crystal; symmetry; case; theory; remark; result; experiment
FeNiPd; I4mm; -; MACE-MPA-0 (machine-learned potential); -; "elastic constant C44 102.6 GPa; Poisson's ratio (Hill average) 0.322; longitudinal speed of sound in a polycrystal 5.252 km/s; transverse speed of sound in a polycrystal 2.691 km/s; elastic Debye temperature 382.0 K"; -
ordered Cs0.75Rb0.25PbI3; Pm; -; DFT-HSE06; doubtful: it includes the strain energy of another functional's geometry; energy of mixing from CsPbI3 and RbPbI3 in the Pnma structure -0.092 meV/atom; -
wurtzite zinc selenide; -; +3% uniaxial strain along [1-100]; PET-MAD-S 1.6 (machine-learned potential); -; "energy relative to the unstrained cell 4.921 meV/atom; uniaxial stress, positive in tension 2.329 GPa"; -
Heusler AgAuZn2; -; -; DFT-r2SCAN; -; volume 15.5 Å³ per atom; volume 15.60 Å³/atom (diffraction)
HgZn2CdSSe3; Cm; -; DFT-HSE06; -; volume 25.1 Å³ per atom; -
GaHfScZn; P4mm; -; DFT (LDA); -; "density of states within about 0.2 eV of the Fermi level 0.368 states/eV per atom; mean Fermi velocity 2.761 10⁵ m/s"; -
La2MnSn; R3m; -; DFT-PBEsol; not the ground state; "density of states within about 0.2 eV of the Fermi level 1.342 states/eV per atom; mean Fermi velocity 1.922 10⁵ m/s; spin polarisation near the Fermi level -57.40 %; largest spin moment on one atom 3.201 μB"; -
Ta2RhNiCu2Al2; P-4m2; on the lattice of Hf2RhNiCu2Al2; DFT-PBEsol; -; "resistivity from phonons at 300 K (in the basal plane) 58.52 μΩ cm; resistivity from phonons at 300 K (along c) 67.25 μΩ cm; electron-phonon coupling constant λ 0.462; electrons' mean free path at 300 K 3.714 nm"; -
As4BeCdGe2; I-42m; -; PET-OMat-S (machine-learned potential); -; "elastic constant C44 44.21 GPa; Poisson's ratio (Hill average) 0.245; longitudinal speed of sound in a polycrystal 4.602 km/s; transverse speed of sound in a polycrystal 2.675 km/s; elastic Debye temperature 310.1 K"; -
Pb4CGe3; P-4m2; +1.5% biaxial strain in the (001) plane; DFT-r2SCAN; -; strain normal to the (001) plane -1.680 %; -
AgAl2AsSe2; I-4m2; -; r²SCAN+SOC; -; mean electron effective mass 0.18 electron masses; -
Bi3InSe6; R3m; -; rVV10; -; volume 29.0 Å³ per atom; -